Computed values

* PtPbBiO6 (P312): DFT (PBEsol) (remark: without LO-TO splitting) top zone-centre optical mode 554 1/cm
* SrInAlTe4 (P4/nbm, no. 125): PET-MAD-S 1.6 (machine-learned potential) (remark: without LO-TO splitting) top zone-centre optical mode 324 1/cm
* Ti3Ag2NiGaAl2 (Amm2, no. 38): SevenNet-0 (machine-learned potential) (remark: doubtful: it relaxed to a cell whose proportions differ from the given one's by over 8%; without LO-TO splitting) top zone-centre optical mode 299 1/cm
* MgLa2TiO6 (R-3): DFT (PBEsol) (remark: without LO-TO splitting) top zone-centre optical mode 719 1/cm; vs measured: MgLa2TiO6 (P21/c): highest zone-centre phonon 722.2 cm⁻¹ (powder, Raman)
* Na2InNbO4 (I-42m): GAM (remark: doubtful: it relaxed to a cell whose proportions differ from the given one's by over 8%; without LO-TO splitting) top zone-centre optical mode 762 1/cm
* K2GeBr4 (C2/m), +1% biaxial strain in the (001) plane, other dimensions held: DFT (r2SCAN) (remark: without LO-TO splitting) top zone-centre optical mode 145 1/cm
* Au2ZnSiS4 (Pmn2_1, no. 31): DFT (PBEsol) (remark: without LO-TO splitting) top zone-centre optical mode 513 1/cm
* AgCu (Amm2, no. 38): hybrid DFT (HSE06) (remark: without LO-TO splitting) top zone-centre optical mode 230 1/cm
* ScInSe2 (Amm2, no. 38), at the lattice parameters of PrInSe2: DFT (PBEsol) (remark: without LO-TO splitting) top zone-centre optical mode 204 1/cm
* ScMnAsO (P4/nmm), +1% biaxial strain in the (001) plane: DFT (PBEsol) (remark: without LO-TO splitting) top zone-centre optical mode 540 1/cm
* Cu2HgO3 (R-3m, no. 166): DFT (PBEsol) (remark: without LO-TO splitting) top zone-centre optical mode 538 1/cm
* LiCuGa2Se2S2 (C2, no. 5), (010) plane strained biaxially by +2.4%, remaining dimensions unchanged: hybrid DFT (HSE06) (remark: without LO-TO splitting) top zone-centre optical mode 331 1/cm
* In2Ga3N3As2 (R3m, no. 160): MACE-MPA-0 (machine-learned potential) (remark: without LO-TO splitting) top zone-centre optical mode 581 1/cm
* W2Nb5 (R-3m): MACE-MPA-0 (machine-learned potential) (remark: without LO-TO splitting) top zone-centre optical mode 242 1/cm
* Sn3S5Se (P31m, no. 157), +1.5% (0001) biaxial strain: PET-OMAD-S+D3(BJ) (machine-learned potential) (remark: without LO-TO splitting) top zone-centre optical mode 314 1/cm
* Ge3TiO8 (Pmmm, no. 47): DFT (r2SCAN) (remark: without LO-TO splitting) top zone-centre optical mode 852 1/cm